DFT results

Q: What does HSE06@PBE give for the (001) face of β-TaNO (5.1 Å thick film)?
A: The IP is 7.62 eV.

Task: estimate the GGA-PBE result for the (10-11) surface of ilmenite NaSbO3 [R-3] (4.5 Å film).
Answer: IP 6.38 eV

Task: estimate the DFT-LDA result for the (110) face of tetragonal ordered Ga₀.₅Al₀.₅N [P4/mmm, tetragonal] (18.6 Å thick film).
Answer: IP 4.67 eV

Q: What does GGA-PBEsol give for the (010) face of orthorhombic tantalum pentoxide [Pmmn, orthorhombic] (13.1 Å thick film)?
A: The IP is 5.51 eV.

Task: estimate the HSE result for a two-dimensional crystal of Zr₄Te₃SSe₄ (remark: doubtful: the step to a band edge, which was taken from another method's bands, may not hold here).
Answer: IP 5.30 eV

Q: What does HSE03 give for the (110) surface of Pb2TeS [P4/mmm] (6.3 Å film)?
A: The IP is 4.53 eV.

Q: What does GGA-PBE give for the (0001) face of beta-silicon nitride (7.3 Å thick film)?
A: The IP is 5.78 eV.

Q: What does HSE06@PBE give for the (11-20) face of CuPt-ordered Ga₀.₅Al₀.₅As (4.0 Å thick film)?
A: The IP is 5.82 eV.

Q: What does DFT-LDA give for a two-dimensional crystal of monoclinic MoWS₂Te₂ [Cm, monoclinic] (1 monolayer)?
A: The IP is 5.33 eV.

Q: What does PBEsol+D3(BJ) give for a two-dimensional crystal of trigonal bismuth telluroiodide [P3m1, trigonal] (2 ML) (remark: doubtful)?
A: The IP is 5.76 eV.

Q: What does PBEsol+D3 give for the (010) surface of BaNCSCl [P21/m] (9.3 Å film)?
A: The IP is 5.72 eV.

Q: What does r2SCAN+rVV10 give for the (11-20) face of rhombohedral ordered Sn₀.₂₅Ge₀.₇₅ [R3m, rhombohedral] (film thickness: 6.3 Å, termination: H)?
A: The IP is 4.77 eV.

Q: What does GGA-PBE give for the (11-20) surface of ScGaAlN3 [P3m1] (9.7 Å film)?
A: The IP is 4.54 eV.

Q: What does r²SCAN give for the (11-20) face of trigonal Zn₂BeS₃ [P3m1, trigonal] (7.3 Å thick film)?
A: The IP is 6.47 eV.

Q: What does GGA-PBEsol give for the (001) face of rock-salt tin telluride [Fm-3m, cubic] (15.7 Å thick film)?
A: The IP is 4.12 eV.

Q: What does r2SCAN+rVV10 give for the (100) face of rutile (titanium dioxide) (6.9 Å thick film)?
A: The IP is 8.15 eV.
Experiment gives TiO2 (P42/mnm) an ionisation energy of 8 eV ((110) face).